DFT results

crystal, space group, system, method, remark, result, measured
wurtzite aluminum nitride, -, "biaxial ε∥ = +1.2%, (0001) plane", DFT-PBEsol, -, lowest Γ-point phonon frequency excluding acoustic modes (imaginary reported as negative) 238.2 cm⁻¹; mean phonon thermal conductivity κph at a temperature of 300 K 270.4 W/m-K; lattice thermal conductivity κ⊥ (normal to c) at room temperature 277.5 W/m-K; c-axis lattice thermal conductivity at room temperature 256.1 W/m-K; orientation-averaged phonon thermal conductivity at room temperature for isotopically pure material 270.7 W/m-K, "unstrained AlN (P63mc): thermal conductivity 180 W/(m K) (ceramic, sintered); unstrained AlN (wurtzite, P63mc): thermal conductivity 2.85 W/(cm K) (300 K, highest measured value), thermal conductivity 180 W/(m K) (ceramic)"
Mg2NiAgSb2, No. 115, -, PET-OMAD-S (machine-learned potential), -, Debye characteristic temperature from elastic data 288.1 K, -
layered LiRhO2, -, "-3% equibiaxial strain in (0001), other strain components zero", DFT-PBEsol, -, avg. NN distance rNN 2.050 Å; minimum distance from O to its nearest neighbors 2.034 Å; longest O–X distance (X = first-shell neighbor) 2.096 Å, -
hawleyite (cadmium sulfide), -, at p = 4 GPa, DFT-HSE06, -, theoretical smallest direct gap 2.012 eV, "CdS (sphalerite, F-43m) at ambient pressure: band gap 2.42 eV (298 K)"
griceite (lithium fluoride), -, "+1% equibiaxial strain in (111), other strain components zero", PBEsol+D3(BJ), -, electron effective mass 0.87 m_0, -
zincblende cadmium telluride, No. 216, -3% uniaxial deformation along [111], GW (G₀W₀@PBE), -, theoretical band gap 1.28 eV, "unstrained CdTe (cubic, F-43m): band gap 1.45 eV"
vacancy-ordered double perovskite rubidium hexachloroplatinate, No. 225, -, WC, -, E_f -1.45 eV per atom, formation enthalpy -1.4344 eV/atom (298 K)
HfNbB2, No. 166, -, DFT-PBEsol, -, "c13 152.6 GPa; c33 329.3 GPa; c44 170.4 GPa; Drude ħω_p (rms average over x, y and z) 6.065 eV; bare in-plane plasma frequency ωp,ab 6.129 eV; intraband plasma frequency ωp (E ∥ c) 5.935 eV", -
α-lithium aluminate, -, -1.5% uniaxial deformation along [0001], DFT-PBEsol, -, cell volume per atom 8.0 Å3/atom, unstrained LiAlO2 (P41212): volume 10.52 Å³/atom (diffraction)
Ca2PBr, No. 166, -, DFT-PBEsol, -, "lowest Γ-point phonon frequency excluding acoustic modes (imaginary reported as negative) 77.01 cm⁻¹; relative permittivity εr (electronic contribution, averaged over directions) 5.907; mean phonon thermal conductivity κph at a temperature of 300 K 2.217 W/m-K; lattice thermal conductivity κ⊥ (normal to c) at room temperature 2.561 W/m-K; c-axis lattice thermal conductivity at room temperature 1.530 W/m-K; orientation-averaged phonon thermal conductivity at room temperature for isotopically pure material 2.232 W/m-K", -
magnesium metagermanate, No. 167, -, DFT-PBEsol, -, c33 139.1 GPa; c44 46.02 GPa; Hill-averaged Poisson ratio 0.279; vL (polycrystal) 6.354 km/s; polycrystalline shear wave velocity 3.515 km/s; Debye characteristic temperature from elastic data 526.9 K, "MgGeO3 (ilmenite structure, R-3): longitudinal speed of sound 7.97 km/s (polycrystal), transverse speed of sound 4.21 km/s (polycrystal)"
rock-salt NbC, Fm-3m, -, DFT (LDA), -, "electronic DOS in a window of about ±0.2 eV centered on the Fermi energy 0.357 states/eV per atom; average vF 8.245 10⁵ m/s; Drude ħω_p (rms average over x, y and z) 7.614 eV; directionally averaged resistivity–mean free path product 7.064 10⁻¹⁶ Ω m²", -
MoGe, No. 187, -, DFT-PBEsol, -, Debye characteristic temperature from elastic data 438.3 K, -
Ta3Si, No. 223, lattice parameters set to V3Si values, PW91, -, electronic DOS in a window of about ±0.2 eV centered on the Fermi energy 0.729 states/eV per atom, -
HfSiO4, I41/amd, -, DFT-r2SCAN, -, theoretical band gap 6.02 eV, HfSiO4 (amorphous): band gap 6.0 eV
beta′-MgAg, -, "biaxial ε∥ = +3%, (001) plane", DFT-PBEsol, "doubtful: the k-mesh, or the interpolation on it, may be too coarse", cell volume per atom 18.2 Å3/atom, unstrained MgAg (Pm-3m): volume 18.00 Å³/atom (diffraction)